We ran r²SCAN+rVV10 on rhombohedral zirconium monochloride (space group R-3m) and found that its V/N is 22.6 Å3/atom. In the lab, it shows a volume of 22.37 Å³/atom (diffraction). When AgCuHgSnSe4 (space group I-4) is calculated with r²SCAN+rVV10, the V/N is 25.9 Å3/atom. When CdI2-type VCl2 (space group P-3m1) is calculated with r²SCAN+U+rVV10, the V/N is 21.5 Å3/atom. When orthorhombic NaLiSe (space group Pnma) is calculated with r²SCAN, the V/N is 19.5 Å3/atom. We ran r²SCAN on layered antiperovskite Na4OI2 and found that its V/N is 24.5 Å3/atom. In experiments on Na4OI2 (I4/mmm), the volume is 24.67 Å³/atom (diffraction). We ran r²SCAN on Bi6MoO12 (space group R-3) and found that its V/N is 15.4 Å3/atom. When Bi3NbO7 (space group C2221) is calculated with r²SCAN, the V/N is 14.9 Å3/atom. We ran r²SCAN on B31 manganese phosphide and found that its V/N is 12.3 Å3/atom. Measurements on it find a volume of 12.34 Å³/atom (diffraction). We ran r²SCAN+U on La2CoInO6 (space group P21/c) and found that its V/N is 12.5 Å3/atom. When cubic cesium strontium fluoride (space group Pm-3m) is calculated with r²SCAN, the V/N is 21.6 Å3/atom. When orthorhombic La3MoO7 (space group Pmn21) is calculated with r²SCAN+U, the V/N is 14.9 Å3/atom. When tetragonal thallium indium diselenide is calculated with r²SCAN+rVV10, the V/N is 27.9 Å3/atom. As measured, it has a volume of 27.77 Å³/atom (diffraction).